Simulation summary

We ran HSE on CdBeSe2 (space group #33) and found that its calculated energy gap is 2.86 eV. We ran HSE on Sr3GeO5 (space group #130) and found that its calculated energy gap is 4.58 eV. When BaNd2S4 (space group #62) is calculated with HSE (remark: 4f levels left out), the calculated energy gap is 2.47 eV. When high-temperature V3O5 (space group #15) is calculated with r²SCAN, the calculated energy gap is 0.00 eV. As measured, V3O5 (semiconducting low-temperature phase, P2/c) has an optical gap of 0.62 eV (single crystal, 296 K, direct-transition plot, approximate, reflectance). When Ti3Sn2O10 (space group #35) is calculated with r2SCANh, the calculated energy gap is 3.14 eV. When LiVF5 (space group #15) is calculated with r2SCAN+U, the calculated energy gap is 1.33 eV. When RuSb12O20 (space group #197) is calculated with HSE, the calculated energy gap is 2.23 eV. We ran DD-r2SCANH with spin-orbit coupling on Al2Te3 (space group Cc) and found that its calculated energy gap is 2.29 eV. Experimentally, Al2Te3 (phase not stated) has a band gap of 2.5 eV. We ran HSE on stannite Cu2ZnGeS4 and found that its calculated energy gap is 1.70 eV. Measurements on it find a band gap of 2.25 eV (stannite, 300 K, direct). When Ga2GeTe (space group #115) is calculated with HSE, the calculated energy gap is 0.95 eV. We ran DD-r2SCANH on Sm2Ti2O7 (space group #227) (remark: 4f levels left out) and found that its calculated energy gap is 4.92 eV. In the lab, it shows a band gap of 3.5 eV. When SrZnOSe (space group #186) is calculated with HSE, the calculated energy gap is 3.19 eV. We ran PBE0 on BiGaTeO6 (space group #149) and found that its calculated energy gap is 4.37 eV. Measurements on it find a band gap of 3.49 eV (298 K, UV-vis diffuse reflectance). When ZnBeTe2 (space group #122) is calculated with HSE, the calculated energy gap is 2.78 eV. When Sc3InS6 (space group #146) is calculated with HSE, the calculated energy gap is 2.39 eV. We ran r²SCAN on Hf2Ti2N3 (space group #12) and found that its calculated energy gap is 0.00 eV. When Mo2SBr2 (space group #63) is calculated with HSE, the calculated energy gap is 1.79 eV. In experiments on Mo2SBr2 (Cmcm), the band gap is 1.64 eV (single crystal, direct, freshly cleaved bulk crystal surface, p-type, scanning tunneling spectroscopy). We ran HSE on Cd5Al2Te8 (space group #119) and found that its calculated energy gap is 1.98 eV. When hashemite (BaCrO4) is calculated with HSE, the calculated energy gap is 4.39 eV. Experimentally, it has a band gap of 2.63 eV (powder, UV-visible diffuse reflectance). When LiGaS2 (space group Pna21) is calculated with DD-r2SCANH with spin-orbit coupling, the calculated energy gap is 5.04 eV. In experiments on it, the band gap is 4.15 eV (orthorhombic Pna21, single crystal, optical absorption). We ran r²SCAN on AgBSe2 (space group #122) and found that its calculated energy gap is 2.12 eV. When Ga2Se5 (space group I4/m) is calculated with HSE, the calculated energy gap is 2.28 eV. We ran HSE on calcium ferrite-type MgAl2O4 (space group Pnma) and found that its calculated energy gap is 7.14 eV. When Rb2Mo(O2)4 (space group #14) is calculated with r2SCANh, the calculated energy gap is 2.88 eV. We ran HSE on SiO2 (space group #19) and found that its calculated energy gap is 7.50 eV. When SiO2 (phase not stated) is measured, the band gap is 8.8 eV. We ran HSE on Ir3Ge5 (space group P21/c) and found that its calculated energy gap is 0.84 eV. We ran r2SCANh on AgHg2BSe4 (space group #31) and found that its calculated energy gap is 0.97 eV. When YBiO4 (space group #14) is calculated with r2SCANh, the calculated energy gap is 2.25 eV. We ran r²SCAN on Ba3MgNb2O9 (space group P-3m1) and found that its calculated energy gap is 3.28 eV. We ran HSE on ordered Hf0.5Zr0.5S3 (space group #6) and found that its calculated energy gap is 1.96 eV. When Sr2SnO4 (space group Cmce) is calculated with HSE, the calculated energy gap is 4.67 eV. Experiment gives it an optical gap of 4.6 eV (roughly, at an unstated temperature, by optical absorption). We ran G0W0 with spin-orbit coupling on baddeleyite-type NbON (space group P21/c) and found that its calculated energy gap is 2.55 eV. As measured, NbON (P21/c) has a band gap of 2.1 eV (film).